Calculated properties

* rhombohedral GeSb2Te4 (R3m), I atom occupying a Te lattice site (I_Te) (next to 3 Sb), 1-in-16 replacement: LDA (remark: doubtful: it includes the strain energy of another functional's geometry) substitution energy E_sub -0.1 eV
* (110)-oriented cubic NbC surface (F-43m), 3.4 Å thin film: LDA vacuum work function 4.4 eV; vs experiment: NbC (Fm-3m): work function 4.02 eV (298 K)
* orthorhombic SnGeSeTe (Pmc21), sheet, 3-layer: GLLB-SC theoretical band gap 1.2 eV
* (110)-oriented cubic PbGe surface (F-43m), 9.1 Å thin film: PBE average nearest-neighbour interatomic distance 2.785 Å, slab thickness between the outermost nuclei 7.582 Å, shortest interatomic distance d_min 2.762 Å
* alpha-PbO2-type GeO2 (Pbcn), (100) surface, 6.6 Å film: PBE+D3 (remark: doubtful: it includes the strain energy of another functional's geometry) E_surf 1.6 J m⁻²
* VSnS4 (C2/m): HSE06 largest atomic spin magnetic moment 1.139 μB
* SiSSe (P3m1), sheet, 2 layers: HSE03 theoretical band gap 1.0 eV
* (10-10)-oriented AlN surface, 8.1 Å thin film: PBEsol CBM depth below vacuum 3.2 eV; vs experiment: AlN (wurtzite, P63mc): electron affinity 1.9 eV (298 K)
* orthorhombic LaInO3: PET-OMAD-S (machine-learned potential) mean atomic volume 14 Å3/atom; vs experiment: volume 13.97 Å³/atom (295 K, diffraction)
* (11-20)-oriented rhombohedral CdHgSSe surface (R3m), 4.3 Å thin film: PBE+D3 CBM depth below vacuum 4.1 eV
* rhombohedral Ga3PO7 (R3m), neutral native O interstitial (O_i), 33-atom cell, μ_i = μ_i(pure element): r2SCAN defect formation enthalpy ΔH_f 2.3 eV
* orthorhombic Mg7S6Se (Imm2), Sb atom occupying a S lattice site (Sb_S) (site 2 of 3), 8.33% Sb doping: r2SCAN+rVV10 net spin magnetic moment per cell 1 μB, largest atomic spin magnetic moment 0.292 μB